Calculated properties

tetragonal Co₂ScTi₂ [P4/mbm, #127] | r2SCAN | formation enthalpy: -0.14 eV per atom
rhombohedral Br₁₂NSc₇ [R-3, #148] | r²SCAN+rVV10 | formation enthalpy: -1.83 eV per atom
orthorhombic In₂LaY [Pmmm, #47] | r2SCAN | formation enthalpy: -0.64 eV per atom
orthorhombic Li₃NaSi₆ [Pnma, #62] | r2SCAN | formation enthalpy: -0.15 eV per atom
2H-LiTaSe2 [P63/mmc] | r2SCAN | formation enthalpy: -1.15 eV per atom
tetragonal MnNb₃Ta₄ [P4/mmm, #123] | r2SCAN | formation enthalpy: 0.02 eV per atom
tetragonal CuOPdSe [P4/nmm, #129] | r2SCAN | formation enthalpy: -0.10 eV per atom
monoclinic Cr₂Se₆SnTl₂ [C2/m, #12] | r²SCAN+rVV10 | formation enthalpy: -0.66 eV per atom
orthorhombic AsBe₂H₂Rb [Cmcm, #63] | r2SCAN | formation enthalpy: -0.40 eV per atom
YRh2 [Fd-3m] | r2SCAN | formation enthalpy: -0.77 eV per atom [experiment: formation enthalpy -196.2 kJ/mol (powder, direct synthesis calorimetry at 1473 K)]
NaBa3US6 [R-3c] | r²SCAN+rVV10 | formation enthalpy: -2.15 eV per atom
monoclinic La₂Sb₄ScY [P2/m, #10] | r²SCAN+rVV10 | formation enthalpy: -1.37 eV per atom